{"compound": "Sc2InHf2N5", "space_group": "R-3m", "method": "r²SCAN", "remark": "doubtful: it includes the strain energy of another functional's geometry", "formation energy from the elements [eV/atom]": -1.74}
{"compound": "PbZnSSe", "space_group": "P3m1", "system": "in the unit cell of PbCdSSe", "method": "LDA", "calculated band gap [eV]": 0.84}
{"compound": "TiHfCN", "space_group": "R3m", "method": "PET-OMAD-S (machine-learned potential)", "atomic volume [A^3/atom]": 10.7}
{"compound": "silicon dioxide", "space_group": "P6₂22", "system": "-1.5% uniaxial strain parallel to [1-100]", "method": "Tersoff (force field)", "atomic volume [A^3/atom]": 14.2, "experiment": "unstrained SiO2 (P6222): volume = 13.23 Å³/atom (diffraction)"}
{"compound": "ScSb₃Se₄Te₂", "space_group": "R3m", "method": "LDA", "calculated minimum vertical band gap [eV]": 0.475}
{"compound": "Co₄FeSbO₈", "space_group": "C2/m", "method": "PBE+U", "maximum site-projected spin moment [μB]": 4.270}
{"compound": "Mg₃ZnO₄", "space_group": "P3m1", "system": "+3% (11-20) biaxial strain, out-of-plane dimension fixed", "method": "rigid-ion Morse (force field)", "strain energy Es [meV per atom]": 16.59, "average in-plane stress (σxx + σyy)/2 (tensile > 0) [GPa]": 6.994}
{"compound": "Au₂Cu₂InBi", "space_group": "I4mm", "method": "r²SCAN", "DOS within ~0.2 eV of EF [states/eV per atom]": 0.321}
{"compound": "MgSn3O4", "space_group": "P4mm", "method": "rev-vdW-DF2", "lattice constant a [angstrom]": 3.870, "c-axis lattice parameter [angstrom]": 9.575, "mass density [g/cc]": 5.147, "average nearest-neighbor distance [angstrom]": 2.147, "shortest O–neighbor distance in the first coordination shell [angstrom]": 1.987, "longest O–neighbour distance in the first coordination sphere [angstrom]": 2.273}
{"compound": "MoNbN₂", "space_group": "P3m1", "method": "MACE-MPA-0 (machine-learned potential)", "stiffness matrix element C44 [GPa]": 9.71, "VRH Poisson's ratio": 0.445, "longitudinal sound velocity vl (polycrystalline) [km/s]": 5.480, "transverse sound velocity vt of the polycrystalline aggregate [km/s]": 1.728, "Debye characteristic temperature from elastic data [K]": 252.2}
{"compound": "LaAl₂B", "space_group": "P6₂22", "system": "+2% uniaxial strain parallel to [11-20]", "method": "PET-OMAD-S (machine-learned potential)", "atomic volume [A^3/atom]": 18.3}
{"compound": "CsKF2", "space_group": "P4/mmm", "method": "revPBE", "calculated minimum vertical band gap [eV]": 5.615}